Simulation summary

Formula  Symmetry  Theory  Result  experiment
Pt4Si  P4/nmm  DFT-r2SCAN  intraband plasma frequency Ωp 5.5 eV; root mean square electron velocity on the Fermi surface 0.62 ×10⁶ m/s; Allen–Dynes logarithmically averaged phonon energy 12 meV; root-mean-square phonon energy ħω_2 weighted by electron–phonon coupling 16 meV; λ⟨(ħω)²⟩ 70 meV²; phonon energy at which the cumulative electron-phonon coupling λ(ω) reaches half its total 11 meV  -
MnGa2  P4/mmm  DFT-PBEsol  plasma energy ħω_p per spin 2.7 eV; single-spin density of states at the Fermi energy 0.34 per eV per atom; electron-phonon coupling strength for carriers of either spin 0.36; transport EPC parameter in each spin channel 0.36  -
AlNTi2  R3m, #160  DFT-r2SCAN  ωp (E ∥ a) 4.3 eV; c-axis plasma frequency 2.9 eV  -
Cu4In2ScTi  P4/mmm, #123  DFT-r2SCAN  intraband plasma frequency Ωp 4.1 eV; root mean square electron velocity on the Fermi surface 0.60 ×10⁶ m/s; spin-summed density of states at the Fermi energy 0.27 per eV per atom; λep 0.20; transport electron-phonon coupling constant 0.22; median phonon energy weighted by α_tr²F(ω)/ω 14 meV  -
Y3Ru4Si12  Cmce  DFT-PBEsol  intraband plasma frequency Ωp 1.9 eV; root mean square electron velocity on the Fermi surface 0.31 ×10⁶ m/s; spin-summed density of states at the Fermi energy 0.23 per eV per atom; λep 0.49; transport electron-phonon coupling constant 0.49; median phonon energy weighted by α_tr²F(ω)/ω 22 meV  -
CrS4Zr2  C2/m, #12  DFT-PBEsol  plasma energy ħω_p per spin 1.5 eV; single-spin density of states at the Fermi energy 0.30 per eV per atom; electron-phonon coupling strength for carriers of either spin 0.67; transport EPC parameter in each spin channel 0.64  -
L12 Tl3Tm  -  DFT-r2SCAN  intraband plasma frequency Ωp 6.8 eV; root mean square electron velocity on the Fermi surface 0.98 ×10⁶ m/s; Allen–Dynes logarithmically averaged phonon energy 6.6 meV; root-mean-square phonon energy ħω_2 weighted by electron–phonon coupling 7.7 meV; λ⟨(ħω)²⟩ 39 meV²; phonon energy at which the cumulative electron-phonon coupling λ(ω) reaches half its total 6.8 meV  -
Au5Sr  P6/mmm, #191  PBEsol+SOC  intraband plasma frequency Ωp 5.1 eV; root mean square electron velocity on the Fermi surface 0.79 ×10⁶ m/s; Allen–Dynes logarithmically averaged phonon energy 7.2 meV; root-mean-square phonon energy ħω_2 weighted by electron–phonon coupling 8.8 meV; λ⟨(ħω)²⟩ 28 meV²; phonon energy at which the cumulative electron-phonon coupling λ(ω) reaches half its total 6.5 meV  -
CdPdPr  P-62m, #189  DFT-r2SCAN  intraband plasma frequency Ωp 3.4 eV; root mean square electron velocity on the Fermi surface 0.39 ×10⁶ m/s; spin-summed density of states at the Fermi energy 0.69 per eV per atom; λep 0.51; transport electron-phonon coupling constant 0.50; median phonon energy weighted by α_tr²F(ω)/ω 10 meV  -
AlNi2Zr  Fm-3m, #225  DFT-r2SCAN  intraband plasma frequency Ωp 4.5 eV; root mean square electron velocity on the Fermi surface 0.38 ×10⁶ m/s; spin-summed density of states at the Fermi energy 0.76 per eV per atom; λep 1.04; transport electron-phonon coupling constant 1.07; median phonon energy weighted by α_tr²F(ω)/ω 8.1 meV  -
AgSr  Pnma, #62  DFT-r2SCAN  intraband plasma frequency Ωp 3.5 eV; root mean square electron velocity on the Fermi surface 0.52 ×10⁶ m/s; spin-summed density of states at the Fermi energy 0.54 per eV per atom; λep 0.20; transport electron-phonon coupling constant 0.20; median phonon energy weighted by α_tr²F(ω)/ω 9.3 meV  -
PtTe2  P-3m1  DFT-r2SCAN  intraband plasma frequency Ωp 3.5 eV; root mean square electron velocity on the Fermi surface 0.58 ×10⁶ m/s; spin-summed density of states at the Fermi energy 0.37 per eV per atom; λep 0.34; transport electron-phonon coupling constant 0.36; median phonon energy weighted by α_tr²F(ω)/ω 13 meV  plasma energy = 3.43 eV (in the basal plane, at 10 K, from infrared reflectivity, on a single crystal)
TiAsTe  Immm  DFT-r2SCAN  intraband plasma frequency Ωp 1.6 eV; root mean square electron velocity on the Fermi surface 0.43 ×10⁶ m/s; spin-summed density of states at the Fermi energy 0.10 per eV per atom; λep 0.11; transport electron-phonon coupling constant 0.11; median phonon energy weighted by α_tr²F(ω)/ω 25 meV  -
In8IrLa2  P4/mmm, #123  PBEsol+SOC  intraband plasma frequency Ωp 4.3 eV; root mean square electron velocity on the Fermi surface 0.64 ×10⁶ m/s; spin-summed density of states at the Fermi energy 0.42 per eV per atom; λep 0.37; transport electron-phonon coupling constant 0.37; median phonon energy weighted by α_tr²F(ω)/ω 10 meV  -
AgLaMg  P-62m, #189  DFT-r2SCAN  ωp (E ∥ a) 2.7 eV; c-axis plasma frequency 3.9 eV  -
Cu5Si  P-62m  DFT-r2SCAN  intraband plasma frequency Ωp 7.2 eV; root mean square electron velocity on the Fermi surface 0.86 ×10⁶ m/s; spin-summed density of states at the Fermi energy 0.31 per eV per atom; λep 0.33; transport electron-phonon coupling constant 0.32; median phonon energy weighted by α_tr²F(ω)/ω 17 meV  -
IrLaRh  Imma, #74  DFT-r2SCAN  intraband plasma frequency Ωp 3.1 eV; root mean square electron velocity on the Fermi surface 0.43 ×10⁶ m/s; Allen–Dynes logarithmically averaged phonon energy 12 meV; root-mean-square phonon energy ħω_2 weighted by electron–phonon coupling 13 meV; λ⟨(ħω)²⟩ 54 meV²; phonon energy at which the cumulative electron-phonon coupling λ(ω) reaches half its total 12 meV  -
CaCu4La  Immm, #71  DFT-r2SCAN  ωp (E ∥ a) 5.0 eV; ωp (E ∥ b) 4.6 eV; c-axis plasma frequency 3.6 eV  -
NiZnSb  F-43m  DFT-r2SCAN  intraband plasma frequency Ωp 6.8 eV; root mean square electron velocity on the Fermi surface 0.91 ×10⁶ m/s; spin-summed density of states at the Fermi energy 0.36 per eV per atom; λep 0.32; transport electron-phonon coupling constant 0.31; median phonon energy weighted by α_tr²F(ω)/ω 16 meV  -
LaGa2Al2  I4/mmm  DFT-r2SCAN  intraband plasma frequency Ωp 5.3 eV; root mean square electron velocity on the Fermi surface 0.71 ×10⁶ m/s; spin-summed density of states at the Fermi energy 0.43 per eV per atom; λep 0.50; transport electron-phonon coupling constant 0.50; median phonon energy weighted by α_tr²F(ω)/ω 13 meV  -
NTi2Zn MAX phase  -  DFT-r2SCAN  intraband plasma frequency Ωp 3.7 eV; root mean square electron velocity on the Fermi surface 0.38 ×10⁶ m/s; spin-summed density of states at the Fermi energy 0.46 per eV per atom; λep 0.46; transport electron-phonon coupling constant 0.52; median phonon energy weighted by α_tr²F(ω)/ω 12 meV  -
Al2CGa  P6_3/mmc, #194  DFT-r2SCAN  intraband plasma frequency Ωp 5.6 eV; root mean square electron velocity on the Fermi surface 1.05 ×10⁶ m/s; spin-summed density of states at the Fermi energy 0.15 per eV per atom; λep 0.64; transport electron-phonon coupling constant 0.55; median phonon energy weighted by α_tr²F(ω)/ω 9.7 meV  -
Ni2VZn  P4/mmm, #123  DFT-r2SCAN  ωp (E ∥ a) 5.0 eV; c-axis plasma frequency 5.4 eV  -
AgHoPb  P6_3mc, #186  DFT-r2SCAN  intraband plasma frequency Ωp 2.0 eV; root mean square electron velocity on the Fermi surface 0.54 ×10⁶ m/s; spin-summed density of states at the Fermi energy 0.12 per eV per atom; λep 0.10; transport electron-phonon coupling constant 0.12; median phonon energy weighted by α_tr²F(ω)/ω 8.5 meV  -
N6Nb5  P6_3/mcm, #193  DFT-r2SCAN  intraband plasma frequency Ωp 2.8 eV; root mean square electron velocity on the Fermi surface 0.28 ×10⁶ m/s; spin-summed density of states at the Fermi energy 0.43 per eV per atom; λep 1.17; transport electron-phonon coupling constant 1.19; median phonon energy weighted by α_tr²F(ω)/ω 22 meV  -
LaPtSi2  Cmcm  PBEsol+SOC  ωp (E ∥ a) 4.8 eV; ωp (E ∥ b) 2.9 eV; c-axis plasma frequency 4.6 eV  -
C2TaTi  R-3m, #166  DFT-r2SCAN  intraband plasma frequency Ωp 6.4 eV; root mean square electron velocity on the Fermi surface 0.76 ×10⁶ m/s; spin-summed density of states at the Fermi energy 0.28 per eV per atom; λep 0.53; transport electron-phonon coupling constant 0.67; median phonon energy weighted by α_tr²F(ω)/ω 33 meV  -
OSc3Zn  Cmcm, #63  DFT-r2SCAN  intraband plasma frequency Ωp 2.4 eV; root mean square electron velocity on the Fermi surface 0.30 ×10⁶ m/s; spin-summed density of states at the Fermi energy 0.41 per eV per atom; λep 0.22; transport electron-phonon coupling constant 0.27; median phonon energy weighted by α_tr²F(ω)/ω 19 meV  -
RhSi3Th  I4mm, #107  PBEsol+SOC  intraband plasma frequency Ωp 3.9 eV; root mean square electron velocity on the Fermi surface 0.54 ×10⁶ m/s; spin-summed density of states at the Fermi energy 0.33 per eV per atom; λep 0.37; transport electron-phonon coupling constant 0.37; median phonon energy weighted by α_tr²F(ω)/ω 18 meV  -
CaZn  Cmcm, #63  DFT-r2SCAN  ωp (E ∥ a) 5.1 eV; ωp (E ∥ b) 3.8 eV; c-axis plasma frequency 6.3 eV  -
CoMnSi  P-62m, #189  DFT-PBEsol  majority-spin plasma energy 2.5 eV; majority-spin density of states at the Fermi level 0.32 per eV per atom; EPC constant λ (majority spin) 0.38; majority-spin transport electron-phonon coupling constant 0.41; plasma frequency of the minority-spin carriers 1.9 eV; N(EF) for minority spin 0.44 per eV per atom  -
CaNiCu  Imma  DFT-r2SCAN  ωp (E ∥ a) 3.8 eV; ωp (E ∥ b) 3.3 eV; c-axis plasma frequency 3.7 eV  -